| formula | symmetry | system | functional | calculated bandgap [eV] | measured |
|---|---|---|---|---|---|
| ZnMgO<sub>2</sub> | R3m | (10-10) biaxial strain, ε = +2% | PBE0@PBE | 3.92 | ZnMgO2 (alloy, P63mc): band gap = 4.5 eV (film) |